rVV10 gives As₄SOSe₄ (Cm) a mean atomic volume of 23.7 Å3/atom.
r²SCAN gives LuAgSeTe (R-3m) a mass density of 7.707 g cm⁻³, an average distance from each atom to its closest neighbor of 2.791 Å, an a-axis length of 4.522 Å, a unit-cell edge length c of 35.73 Å and a mean bond length between the Lu site and its 7 nearest neighbours of 2.999 Å.
vdW-DF predicts that AgScS₂ (P4̄m2) has a lowest optical-branch frequency at the BZ center (negative for an imaginary mode) of 42.58 cm⁻¹.
PET-OMAD-S (machine-learned potential) predicts that GePbSi₃C₄Sn (P1) has an E_form of 0.44 eV/atom.
PET-OMat-S (machine-learned potential) predicts that Sn6SSe4Te (P3m1) has a bulk elastic modulus of 31 GPa.
r2SCAN+SOC predicts that antifluorite Rh₂As has a theoretical band gap of 0.00 eV.
r2SCAN+D4 gives AgCuF6 (R-3) (+1.2% biaxial strain in the (11-20) plane) a theoretical band gap of 1.00 eV.
PET-OMat-S (machine-learned potential) gives HfNi₄Au (F4̄3m) an E_form of -0.45 eV/atom.
r2SCAN0 gives thallium(I) hexafluoroarsenate (TlAsF₆) (R3̄m) (in the TlSbF₆ lattice) a theoretical band gap of 7.54 eV.
PBEsol gives HfSiC2 (P63mc) an elastic stiffness coefficient c13 of 127.7 GPa, an elastic stiffness coefficient c33 of 267.7 GPa, an elastic stiffness coefficient c44 of 29.91 GPa, an isotropic Poisson ratio (VRH) of 0.354, a longitudinal sound velocity vl (polycrystalline) of 5.809 km s⁻¹ and a S-wave velocity of the polycrystalline material of 2.764 km s⁻¹.
r²SCAN gives BaAlAuGa₂ (Imm2) a resistivity ρ at 300 K of 22.3 μΩ-cm.
HSE06 predicts that SrYAgS₂Se (Cmcm) has a theoretical band gap of 2.44 eV.
r2SCANh predicts that Pb₂Sn₃HgSe₆ (Cm) has a theoretical Eg (direct) of 1.032 eV.
r²SCAN predicts that CrB-type YCo has a lowest optical-branch frequency at the BZ center (negative for an imaginary mode) of 92.77 cm⁻¹.
r²SCAN gives PtCu (Pm3̄m) (remark: without LO-TO splitting) a top zone-centre optical mode of 212 cm⁻¹.
MACE-MPA-0 (machine-learned potential) predicts that ordered In₀.₅Ga₀.₅Sb (Cm) (remark: without LO-TO splitting) has a top zone-centre optical mode of 196 cm⁻¹.
r2SCAN+D3(BJ) gives ordered Zr₀.₅Ti₂.₅Te₂ (Cmmm) a mass density of 6.287 g cm⁻³, an average distance from each atom to its closest neighbor of 2.810 Å, an a-axis length of 4.989 Å, a cell length b of 17.85 Å, a unit-cell edge length c of 4.988 Å and an average nearest-neighbor distance around Zr (CN = 10) of 2.970 Å.
PET-OMAD-S (machine-learned potential) gives Ba₂CuO₂Br (R3̄m) a mean atomic volume of 25.5 Å3/atom. Experimentally, it has a volume of 25.94 Å³/atom (diffraction).
PET-OMat-S (machine-learned potential) predicts that OsTeSe (Pmn2₁) has a Voigt–Reuss–Hill shear modulus of 76.50 GPa, an E_VRH of 192.8 GPa, an isotropic Poisson ratio (VRH) of 0.260, a longitudinal sound velocity vl (polycrystalline) of 4.789 km s⁻¹, a S-wave velocity of the polycrystalline material of 2.727 km s⁻¹ and a θD from the mean sound velocity of 325.3 K.
HSE06 gives NbCo₂B₄ (Immm) a mean atomic volume of 8.2 Å3/atom.
PET-MAD-S 1.6 (machine-learned potential) predicts that NaPd₂ (Fd3̄m) has an E_form of -0.17 eV/atom.
r²SCAN gives NiCo2GeSi2 (P4mm) a lowest optical-branch frequency at the BZ center (negative for an imaginary mode) of 72.75 cm⁻¹.
r²SCAN predicts that ordered In₀.₂₅Ga₀.₂₅Al₀.₅Sb₀.₇₅As₀.₂₅ (Cm) has a mean atomic volume of 29.0 Å3/atom.
MACE-MPA-0 (machine-learned potential) gives Mg₅Ni (P4/mmm) an elastic stiffness coefficient c44 of 32.11 GPa, an isotropic Poisson ratio (VRH) of 0.295, a longitudinal sound velocity vl (polycrystalline) of 5.418 km s⁻¹, a S-wave velocity of the polycrystalline material of 2.919 km s⁻¹ and a θD from the mean sound velocity of 358.4 K.
r²SCAN gives ordered In₀.₈Ga₀.₂P₀.₂As₀.₈ (R3m) (+4.5% (0001) biaxial strain) a mean atomic volume of 28.6 Å3/atom.
PBEsol gives Mg2AuAg (P4/mmm) a density of states N(E) averaged over approximately EF ± 0.2 eV of 0.279 states/eV per atom, a mean magnitude of the group velocity on the Fermi surface of 11.86 10⁵ m/s, a Voigt–Reuss–Hill shear modulus of 32.51 GPa, an E_VRH of 86.32 GPa, an elastic stiffness coefficient c11 of 142.7 GPa and an elastic stiffness coefficient c12 of 33.23 GPa.
r²SCAN predicts that ordered Mg₀.₂₅Zn₀.₇₅Te (P4̄m2) has a mass density of 5.086 g cm⁻³, an average distance from each atom to its closest neighbor of 2.672 Å, an a-axis length of 4.375 Å, a unit-cell edge length c of 12.47 Å and a mean bond length between the Te site and its 4 nearest neighbours of 2.687 Å.
r²SCAN predicts that Cd5S2Se2Te (R3m) has a direction-averaged hole mass mh (harmonic mean) of 0.289 m0.
HSE06 gives ReCoB₂ (Amm2) a lowest optical-branch frequency at the BZ center (negative for an imaginary mode) of 108.7 cm⁻¹.
r²SCAN predicts that Ga₅AlP₄Sb₂ (Pmm2) (-1.5% (001) biaxial strain) (remark: without LO-TO splitting) has a top zone-centre optical mode of 423 cm⁻¹.
optPBE-vdW predicts that scheelite-type barium tungsten oxide (1.5 GPa) has a mean atomic volume of 16.9 Å3/atom.
r²SCAN predicts that Ba₂LaRuO₆ (P1̄) (+1% (100) biaxial strain, out-of-plane dimension fixed) (remark: not the ground state; without LO-TO splitting) has a top zone-centre optical mode of 721 cm⁻¹.